Calculated properties

At the GGA-PBEsol level, Li2BaCaSb2 (P-3m1) (on the lattice of Li2BaCaAs2) (remark: doubtful: the gap is so narrow that the bands may be crossed or inverted) shows a theoretical band gap E_g of 0.03 eV.
According to revM11, Pb3MgS2Se2 (#160) has a theoretical band gap E_g of 5.57 eV.
According to HSE, SnHg4Se2Te3 (#160) (fixed SnPb4Se2Te3 cell) has a theoretical band gap E_g of 0.00 eV.
Experiment gives Bi2O3 (α, monoclinic, P21/c) a band gap of 2.8 eV. At the DFT-LDA level, HP-bismuth sesquioxide (#159) shows a theoretical band gap E_g of 1.61 eV.
At the rev-vdW-DF2 level, V4Si3GeS4 (#121) shows a theoretical band gap E_g of 0.00 eV.
According to HSE, Mn2GaBi3 (#115) has a theoretical band gap E_g of 0.00 eV.
At the HSEsol level, CsSrAs (#129) shows a theoretical band gap E_g of 1.53 eV.
According to r2SCAN+rVV10, Ca2Co3Au (#166) (under biaxial strain of -2% in the (10-10) plane) has a theoretical band gap E_g of 0.00 eV.
According to HSE, SrCa3SiGeO8 (C2) has a theoretical band gap E_g of 5.55 eV.
Experimentally, Mg0.25Zn0.75O (alloy, P63mc) has a band gap of 3.83 eV (film, optical absorption). According to HSE, ordered Mg0.25Zn0.75O (#215) (-3% axial strain in the [001] direction) has a theoretical band gap E_g of 2.99 eV.
According to HSE, BiSeO (#139) has a theoretical band gap E_g of 1.06 eV.
According to r²SCAN, Ba2LaRuO6 (R-3) (+1.5% biaxial strain in the (0001) plane, other dimensions held) (remark: not the ground state) has a theoretical band gap E_g of 1.03 eV.
According to SCAN, VFe3 (#221) (+1% axial strain in the [111] direction) (remark: doubtful) has a theoretical band gap E_g of 0.00 eV.
According to r2SCAN+D3(BJ), BaCuO2 (P4/mmm) has a theoretical band gap E_g of 0.00 eV.
As measured, unstrained CdSe (P63mc) has a band gap of 1.7 eV (bulk). According to evGW@r2SCAN, wurtzite cadmium(II) selenide (+2% axial strain in the [1-100] direction) has a theoretical band gap E_g of 1.60 eV.
According to PBEsol+D3(BJ), LiSr2AsO (#123) has a theoretical band gap E_g of 0.00 eV.